{"formula": "H4NiO2I2", "sg": "Pmna", "case": "at 2.5 GPa", "xc": "HSE06", "maximum local spin moment [μ_B]": 1.586, "median optical excitation energy [eV]": 8.825}
{"formula": "Hf4Fe4Cu2Rh2AlIn3", "sg": "Fmm2", "case": "+1% biaxial strain in the (001) plane", "xc": "r²SCAN", "remark": "doubtful", "maximum local spin moment [μ_B]": 2.208, "strain energy Es [meV per atom]": 2.099, "mean in-plane stress σ∥ (positive = tensile) [GPa]": 2.059}
{"formula": "VSnO4", "sg": "#109", "case": "AFM ↑↓↑↓", "xc": "GGA-PBEsol", "maximum local spin moment [μ_B]": 0.828, "total energy difference ΔE relative to the FM-initialised state [meV per V atom]": 64.62}
{"formula": "CsRb2MnO4", "sg": "#82", "xc": "PBEsol+SOC", "maximum local spin moment [μ_B]": 1.575, "largest orbital moment magnitude on any atom [μ_B]": 0.034}
{"formula": "PbMoF6", "sg": "#225", "xc": "HSE06", "maximum local spin moment [μ_B]": 1.761}
{"formula": "RbErS2", "sg": "#166", "case": "[1-100] axis strained by +2%, remaining dimensions unchanged", "xc": "GGA-PBEsol", "maximum local spin moment [μ_B]": 2.747, "strain energy Es [meV per atom]": -28.05, "uniaxial stress (+ tensile, − compressive) [GPa]": 1.680}
{"formula": "half-Heusler ErNiBi", "sg": "F-43m", "xc": "HSE06", "maximum local spin moment [μ_B]": 3.021}
{"formula": "Ca2MnCl6", "sg": "#148", "xc": "LDA", "maximum local spin moment [μ_B]": 4.252}
{"formula": "Ba2MnMoO6", "sg": "#225", "xc": "GGA-PBEsol", "remark": "doubtful", "maximum local spin moment [μ_B]": 3.603, "expt.": "ordered moment 3.87 μB (for Mn, 1.5 K, neutron powder diffraction)"}
{"formula": "ilmenite-type manganese metagermanate", "xc": "PBEsol+U", "maximum local spin moment [μ_B]": 4.609, "expt.": "ordered moment 4.6 μB (for Mn, 4.2 K, time-of-flight neutron powder diffraction)"}
{"formula": "KNaUCl6", "sg": "Cm", "xc": "HSE06", "maximum local spin moment [μ_B]": 2.018}
{"formula": "manganese silicon telluride", "sg": "#163", "case": "P = 3 GPa", "xc": "HSE06", "remark": "not the ground state", "maximum local spin moment [μ_B]": 4.319, "expt.": "Mn3Si2Te6 (P-31c) at ambient pressure: ordered moment 4.2 μB (single crystal, for Mn, 4 K, single-crystal neutron diffraction)"}
{"formula": "Fr2CuCl5", "sg": "P4/mmm", "case": "+1.5% biaxial strain in the (001) plane", "xc": "GGA-PBEsol", "remark": "doubtful: the k-mesh, or the interpolation on it, may be too coarse", "maximum local spin moment [μ_B]": 0.291}
{"formula": "murchisite (Cr5S6)", "sg": "#163", "xc": "HSE06", "remark": "not the ground state", "maximum local spin moment [μ_B]": 3.777, "expt.": "ordered moment 2.77 μB (for Cr, 4.2 K, Cr II site)"}
{"formula": "MnGe2SeTe2", "sg": "#71", "xc": "HSE06", "remark": "not the ground state", "maximum local spin moment [μ_B]": 4.501}
{"formula": "CrGaB2O6", "sg": "#148", "case": "[0001] axis strained by +2.25%, remaining dimensions unchanged", "xc": "GGA-PBEsol", "maximum local spin moment [μ_B]": 2.816, "magneto-crystalline anisotropy energy per atom (positive values indicate an easy axis) [meV per atom]": -0.009, "MAE per unit volume (positive for easy-axis anisotropy) [MJ/m³]": -0.168, "orbital magnetic moment of the most magnetic element [μ_B]": -0.032, "strain energy Es [meV per atom]": 3.192, "uniaxial stress (+ tensile, − compressive) [GPa]": 5.691}